Computed values

Formula & Space group & Functional & Remark & E_f [eV per atom] & lab value \\
\hline
TaIrCoAl & P4mm, tetragonal & PET-OMat-S (machine-learned potential) & - & -0.59 & - \\
gamma-TiAl & P4/mmm & PET-OMAD-S (machine-learned potential) & - & -0.41 & formation enthalpy -72.7 kJ/mol \\
TaWMoN3 & Amm2 & revTPSS & doubtful: it includes the strain energy of another functional's geometry & -0.56 & - \\
Zr₄CSb₄ & I4/mmm, tetragonal & PET-OMAD-S (machine-learned potential) & - & -0.01 & - \\
Y₃ScAu₄ & Im3̄m, cubic & PET-OMat-S (machine-learned potential) & - & -0.85 & - \\
Ga5AlN6 & P31m & DFT-LDA & - & -0.97 & - \\
rock-salt scandium(III) nitride & - & PET-MAD-S 1.6 (machine-learned potential) & - & -2.23 & formation enthalpy -313.8 kJ/mol (298.15 K) \\
Zr3HfO8 & C2/c & GGA-PBE & doubtful: it includes the strain energy of another functional's geometry & -3.43 & - \\
Ba₆N₂PSb & P4/mmm, tetragonal & PBE+D3(BJ) & doubtful: it includes the strain energy of another functional's geometry & -0.78 & - \\
MnPTe₃ & C2, monoclinic & rev-vdW-DF2 & - & 0.00 & - \\
PdPt₃ & P4/mmm, tetragonal & PET-OMat-S (machine-learned potential) & - & -0.02 & - \\
NbTaV₂Si₄ & Pmmm, orthorhombic & MACE-MPA-0 (machine-learned potential) & - & -0.24 & - \\